Q: What does HSE06 give for Sc$_3$Au$_2$Zn$_2$In$_2$ (Cm)?
A: The electronic DOS in a window of about ±0.2 eV centered on the Fermi energy is 0.346 states/eV per atom.

Q: What does r²SCAN give for ScZr$_3$Co$_8$ (R3m)?
A: The volume is 13 Å3/atom.

Task: estimate the LDA result for Y4SnPTe2 (Imma) (C2/m order with 46% unlike pairs).
Answer: electronic DOS in a window of about ±0.4 eV centered on the Fermi energy 0.335 states/eV per atom

When Li2ZnGeSe4 (monoclinic, Pc) is measured, the band gap is 2.5 eV (approximate value).
Q: What does PBEsol give for Li$_2$ZnGeSe$_4$ (I$\bar{4}$2m)?
A: The theoretical direct gap E$_g$,dir is 1.205 eV.

Experimentally, unstrained ZnSnAs2 (I-42d) has a density of 5.53 g/cm³ (298 K, pycnometry). Experimentally, unstrained ZnSnAs2 (chalcopyrite, I-42d) has a = 5.851, c = 11.704 Å (298 K).
Q: What does HSE06 give for chalcopyrite ZnSnAs$_2$ (+0.8% uniaxial strain along [110])?
A: The lattice constant a is 5.904 angstrom, the c-axis lattice parameter is 11.73 angstrom, the D$_{calc}$ is 5.423 g/cc, the ⟨d$_{NN}$⟩ is 2.517 angstrom, the smallest first-neighbour distance of zinc is 2.484 angstrom and the maximum distance from Zn to its first-shell neighbors is 2.491 angstrom.

Task: estimate the PBEsol result for Zn$_7$Al (Fm$\bar{3}$m).
Answer: VRH Poisson's ratio 0.344, polycrystalline longitudinal sound velocity 4.285 km s⁻¹, S-wave velocity of the polycrystalline material 2.092 km s⁻¹ and Debye temperature derived from elastic moduli 287.2 K

Task: estimate the PBEsol result for Nb2MoO8 (Cmm2).
Answer: extinction coefficient κ (λ = 193 nm) 0.955

Q: What does HSE06 give for CuAgB$_2$S$_4$ (I$\bar{4}$)?
A: The ΔE$_f$ is -0.4 eV per atom.

Task: estimate the CHGNet 0.3.0 (machine-learned potential) result for Pb$_2$CrWO$_6$ (Fm$\bar{3}$m) (-1.6% uniaxial strain along [110]).
Answer: strain energy 1.057 meV/atom and uniaxial stress (tension positive) -1.682 GPa

Task: estimate the PBEsol result for 36H-SiC (P3m1) (+0.5% biaxial strain in the (0001) plane).
Answer: ε$_{zz}$ (z normal to the (0001) plane) -0.106 %

Q: What does LDA give for AlB2-type TaB$_2$ (P6/mmm) (-1.5% uniaxial strain along [0001], other dimensions held)?
A: The electronic DOS in a window of about ±0.2 eV centered on the Fermi energy is 0.314 states/eV per atom and the avg. Fermi velocity v$_F$ is 9.089 10⁵ m/s.

Experimentally, NbS2 (P63/mmc) has a band gap of 0 eV (2H, a metal, no gap).
Q: What does GFN1-xTB (tight binding) give for 2H-NbS$_2$ (P6$_3$/mmc) (remark: doubtful: it relaxed to a cell whose proportions differ from the given one's by over 8%)?
A: The theoretical bandgap energy is 0.0 eV.

Q: What does LDA give for C$_{13}$H$_9$BrN$_2$O$_2$Se (P2$_1$/c)?
A: The CBM effective mass is 5.16 m_0.

Task: estimate the r²SCAN result for CoIr3Ge2 (P-6m2) (at 4 GPa).
Answer: volume 14 Å3/atom

Task: estimate the PBEsol result for V$_3$Pd$_7$ (C2/m) (spins ferromagnetic).
Answer: volume 14 Å3/atom

Task: estimate the r²SCAN result for MgLaNi2Ga2 (P-3m1) (+0.8% biaxial strain in the (0001) plane).
Answer: ε$_{zz}$ (z normal to the (0001) plane) -0.473 %

Q: What does PBEsol give for CdPb$_3$Se$_4$ (I$\bar{4}$2m)?
A: The volume is 36 Å3/atom.

Q: What does r²SCAN+rVV10 give for Na$_2$Li$_2$MgZnTe$_4$ (Cm)?
A: The CBM effective mass is 0.20 m_0.

Task: estimate the BEEF-vdW result for MgSc$_3$S (Cmmm).
Answer: ΔE$_f$ -0.7 eV per atom

Task: estimate the PBEsol result for Pd7Ni (Fm-3m) (no spin).
Answer: volume 14 Å3/atom

Task: estimate the r²SCAN+SOC result for LaZn$_4$Ga$_2$ (Cmmm) (at 5 GPa).
Answer: electronic DOS in a window of about ±0.2 eV centered on the Fermi energy 0.284 states/eV per atom

Q: What does AM05 give for RuNi4Al5 (P3m1) (at 2 GPa)?
A: The electronic DOS in a window of about ±0.2 eV centered on the Fermi energy is 0.668 states/eV per atom.

Task: estimate the r²SCAN result for La$_2$MoWN$_6$ (R3) (remark: doubtful).
Answer: CBM effective mass 0.69 m_0

Task: estimate the HSE06 result for Sc$_2$MoO$_6$ (I$\bar{4}$2m) (on the lattice of Lu2MoO6).
Answer: theoretical direct gap E$_g$,dir 4.733 eV, elastic stiffness constant C$_{11}$ 119.8 GPa, elastic stiffness constant C$_{12}$ 87.81 GPa, elastic stiffness constant C$_{13}$ 42.50 GPa, elastic stiffness constant C$_{33}$ 180.3 GPa and elastic stiffness constant C$_{44}$ -13.40 GPa

Q: What does BEEF-vdW give for YCuAl$_4$Ge$_2$ (R$\bar{3}$m)?
A: The electronic DOS in a window of about ±0.2 eV centered on the Fermi energy is 0.179 states/eV per atom.

Q: What does HISS give for CS$_2$ (Cmce)?
A: The CBM effective mass is 1.32 m_0.

Task: estimate the HSE06 result for Sr2Bi2S7 (Imma) (remark: doubtful).
Answer: electronic DOS in a window of about ±0.4 eV centered on the Fermi energy 0.201 states/eV per atom

Task: estimate the BEEF-vdW result for Cu$_2$CdGeSe$_4$ (Aem2) (remark: doubtful: it includes the strain energy of another functional's geometry).
Answer: ΔE$_f$ -0.3 eV per atom

Task: estimate the AM05 result for NbPd$_2$Al (P4/mmm).
Answer: electronic DOS in a window of about ±0.2 eV centered on the Fermi energy 0.616 states/eV per atom and avg. Fermi velocity v$_F$ 4.782 10⁵ m/s

Experiment gives ScB12 (Fm-3m) at ambient pressure a volume of 7.80 Å³/atom (diffraction).
Task: estimate the BEEF-vdW result for ScB12 (Fm-3m) (at 3 GPa).
Answer: volume 8 Å3/atom

Q: What does r²SCAN give for Ta4Rh (I4/m) (+3% biaxial strain in the (001) plane)?
A: The volume is 18 Å3/atom.

Q: What does MACE-MPA-0 (machine-learned potential) give for Ta5Nb5Mn2 (Pmm2) (Pmm2 order with 41% unlike pairs)?
A: The ΔE$_f$ is 0.0 eV per atom.